Computed values

According to rev-vdW-DF2, W2Pb2S5Se3 (P3m1, no. 156) (at 2 gigapascals) (remark: doubtful: this method may have relaxed the cell to another structure than the given one) has a DOS near EF (about ±0.4 eV) of 0.536 states/eV per atom.

At the DFT-HSE06 level, Fr3RbNa2BiAs (P3m1, no. 156) (lattice fixed to that of Cs3RbNa2BiAs) shows a calculated bandgap energy of 0.35 eV.

According to AM05, LaSr3Pd (I4mm) has a volume per atom of 42.5 Å³/atom.

According to DFT-HSE06, NbAu (P4/mmm, no. 123) (-1% (001) biaxial strain) has a calculated bandgap energy of 0.00 eV.

At the DFT-PBEsol level, Fe3Pt2Pd3 (P-4m2) (+3% biaxial strain in the (001) plane) shows a DOS near EF (about ±0.2 eV) of 0.943 states/eV per atom, a spin polarisation of the electronic states near the Fermi level of -43.58 %, a maximum local spin moment of 3.016 μB, a strain energy of 16.50 meV/atom and an average of the two in-plane principal stresses (tension taken as positive) of 5.783 GPa.

At the DD-r2SCANH level, Rb3NbO4 (I-42m, no. 121) (+1.5% (100) biaxial strain) shows a calculated bandgap energy of 6.71 eV.

At the EV93 level, V3Fe2 (P4/mmm, no. 123) shows a DOS near EF (about ±0.2 eV) of 1.112 states/eV per atom, a spin polarisation of the electronic states near the Fermi level of 44.06 % and a maximum local spin moment of 1.202 μB.

According to HSEsol, NiPdAuZn3 (I4/mmm) (+0.75% biaxial strain in the (110) plane) has a calculated bandgap energy of 0.00 eV.

At the BEEF-vdW level, TiNi2In (P4/mmm, no. 123) (remark: without LO-TO splitting) shows a top zone-centre optical mode of 270 cm-1.

At the GAM level, Cs2InF5 (P4/mmm, no. 123) (-1.5% (001) biaxial strain) shows a volume per atom of 24.3 Å³/atom.

According to DFT-PBEsol, ordered Cd0.25Zn0.75O (Cm, no. 8) has an elastic-constant Debye temperature TD of 325.2 K.

According to DFT (LDA), GeI3 (R-3, no. 148) (at 2 gigapascals) has a volume per atom of 33.9 Å³/atom.

At the DFT-HSE06 level, inverse spinel Fe3O4 (-1% uniaxial deformation along [110]) shows a maximum local spin moment of 4.033 μB. In the lab, unstrained Fe3O4 (Fd-3m) shows an ordered moment of 4 μB (powder, for Fe, 298 K, A (tetrahedral) site, room temperature uncertain).

According to DFT-r2SCAN, Rh3Ir5 (I-4m2, no. 119) (lattice fixed to that of Rh3Pt5) has a DOS near EF (about ±0.2 eV) of 1.106 states/eV per atom.

At the DFT-HSE06 level, Pt (R-3m) (+2% biaxial strain in the (0001) plane) shows a volume per atom of 15.5 Å³/atom. As measured, unstrained Pt (Fm-3m) has a volume of 15.08 Å³/atom (diffraction).

At the evGW0@r2SCAN level, orthorhombic PbZrO3 (+3% (001) biaxial strain) shows a calculated direct band gap of 3.872 eV.

At the MN12-SX level, TaNbI6Br2 (C2, no. 5) (+1.5% uniaxial deformation along [010]) shows a calculated bandgap energy of 1.20 eV.

According to WC, SmIr3B (Pm-3m, no. 221) has a DOS near EF (about ±0.2 eV) of 1.779 states/eV per atom, a spin polarisation of the electronic states near the Fermi level of 71.14 % and a maximum local spin moment of 5.226 μB.

At the HSE06@PBE level, Zn3SSeTe (Imm2, no. 44) shows a calculated direct band gap of 1.986 eV.

At the AM05 level, AgSbF4 (Pmn21) (remark: doubtful: it includes the strain energy of another functional's geometry) shows a formation energy per atom of -1.80 eV per atom.

According to MS-PBEl, Pb2Cd3SnS6 (P3m1, no. 156) has a median optical transition energy of 3.273 eV.

According to PET-OMAD-S (machine-learned potential), CaMg2S3 (C2/m, no. 12) has a polycrystalline shear modulus in the Voigt-Reuss-Hill approximation of 44.49 GPa, a polycrystalline Young's modulus (Hill) of 109.7 GPa, a highest Γ-point phonon frequency of the simulation cell of 324.2 cm-1, an energy per atom referenced to the Immm atomic arrangement of -8.703 meV/atom, a Hill-averaged Poisson ratio of 0.233 and a longitudinal sound speed in the polycrystalline material of 6.885 km s⁻¹.

At the DFT-PBEsol level, BaFe2SnO6 (P4/mmm, no. 123) (remark: doubtful) shows a DOS near EF (about ±0.2 eV) of 0.404 states/eV per atom.

According to vdW-DF-cx, Ca2HfTi3Ir4 (C222, no. 21) (remark: doubtful: it includes the strain energy of another functional's geometry) has a formation energy per atom of -0.65 eV per atom.

According to DFT-PBEsol, Au4Ge (I4/m) has a volume per atom of 17.1 Å³/atom.

According to DFT-PBEsol, Rb2SnBr2I2 (I4/mmm, no. 139) has an effective mass of electrons of 0.16 m0.

According to GW (G₀W₀@r2SCAN), Al3In3Se2S4 (P1, no. 1) has a calculated bandgap energy of 0.79 eV.

At the DFT-PBEsol level, Ga5N3As2 (R3m, no. 160) shows a volume per atom of 15.4 Å³/atom.

According to DFT-r2SCAN, LaTiNi2Ge2 (P-3m1, no. 164) (+2% (0001) biaxial strain) has a strain along the (0001) plane normal of -1.424 %.

According to PET-OMat-S (machine-learned potential), Co2RuPd (P2_1/m, no. 11) has a formation energy per atom of 0.16 eV per atom.

At the vdW-DF2 level, NbCoGe (Pnma) (+2.25% uniaxial strain along [001]) shows a DOS near EF (about ±0.4 eV) of 0.641 states/eV per atom.

According to HISS, La4GeSi3 (Pmm2) (-0.75% biaxial strain in the (001) plane) has a calculated bandgap energy of 0.00 eV.